Calculated properties

NaAgPdBr6 (space group R3) was studied in r2SCAN+rVV10, where its cell volume per atom equals 26.4 A^3/atom.

CaMnGe2O6 (space group C2/c) was studied in r2SCAN+U, where its cell volume per atom equals 12.4 A^3/atom.

TlAtF6 (space group P3m1) was studied in r2SCAN meta-GGA, where its cell volume per atom equals 20.9 A^3/atom.

Ag2SmO4 (space group I41/a) was studied in DFT (PBE), where its cell volume per atom equals 13.4 A^3/atom.

Within r2SCAN meta-GGA, RbCuZrS3 (space group Cmcm) is found to have a cell volume per atom of 22.7 A^3/atom.

Within r2SCAN meta-GGA, NaLi5B2N4 (space group Cmmm) is found to have a cell volume per atom of 10.0 A^3/atom.

Ni2CuIn4Ga (space group R-3m) (NSP calculation) was studied in r2SCAN meta-GGA, where its cell volume per atom equals 17.8 A^3/atom.

MgV4O6 (space group C2/m) was studied in r2SCAN+rVV10, where its cell volume per atom equals 9.9 A^3/atom.

ZrVF6 (space group R-3) was studied in r2SCAN+U, where its cell volume per atom equals 16.9 A^3/atom. Experiment gives ZrVF6 (Fm-3m) a volume of 16.74 Å³/atom (diffraction).

Within DFT (PBE), CrHfTaO6 (space group P42nm) is found to have a cell volume per atom of 11.7 A^3/atom.

Y2PtAs (space group Cmcm) was studied in r2SCAN meta-GGA, where its cell volume per atom equals 23.6 A^3/atom.

beta-HgS (space group F-43m) was studied in DFT (PBE), where its cell volume per atom equals 26.9 A^3/atom. As measured, HgS (F-43m) has a volume of 25.05 Å³/atom (diffraction).

Within r2SCAN meta-GGA, NaCaP3O9 (space group P-1) is found to have a cell volume per atom of 12.4 A^3/atom.

Ca2RuO4 (space group Cmce) was studied in r2SCAN meta-GGA, where its cell volume per atom equals 12.4 A^3/atom. Measurements on Ca2RuO4 (Pbca) find a volume of 12.69 Å³/atom (diffraction).

Within LAK, Cs4Ba3Mg10P10 (space group I4/mmm) is found to have a cell volume per atom of 26.6 A^3/atom.

BaTa2N4 (space group Cmcm) was studied in r2SCAN meta-GGA, where its cell volume per atom equals 13.3 A^3/atom.

Within r2SCAN+U, Cs7Mn2F11 (space group Cmmm) is found to have a cell volume per atom of 22.6 A^3/atom.

Within r2SCAN meta-GGA, Ti4SnB2Te (space group P-6m2) (NSP calculation) is found to have a cell volume per atom of 16.0 A^3/atom.

Within DFT (PBEsol), KNi4As3 (space group P4/mmm) is found to have a cell volume per atom of 17.0 A^3/atom.

ScMg2Al (space group Fm-3m) was studied in r2SCAN meta-GGA, where its cell volume per atom equals 20.1 A^3/atom.

Ni3Cd2In (space group P6/mmm) was studied in r2SCAN meta-GGA, where its cell volume per atom equals 16.9 A^3/atom.

Ta2Os2Ga (space group R-3m) was studied in r2SCAN meta-GGA, where its cell volume per atom equals 15.5 A^3/atom.

Within r2SCAN+rVV10, LiCuSc2Se4 (space group C2/m) is found to have a cell volume per atom of 19.5 A^3/atom.

Within r2SCAN meta-GGA, half-Heusler YPdSb (space group F-43m) is found to have a cell volume per atom of 23.7 A^3/atom.